Q: What does r2SCAN+rVV10 give for pyrochlore silver antimonate?
A: The calculated energy band gap is 0.9 eV.
Measurements on AgSbO3 (Fd-3m) find an optical gap of 2.3 eV (at room temperature, by spectroscopic ellipsometry, on a polished pressed pellet).

Q: What does PBE0 give for dioptase (CuSiO3·H2O)?
A: The elastic modulus C33 is 177 GPa, the elastic modulus C44 is 45.6 GPa and the elastic modulus C66 is 43.7 GPa.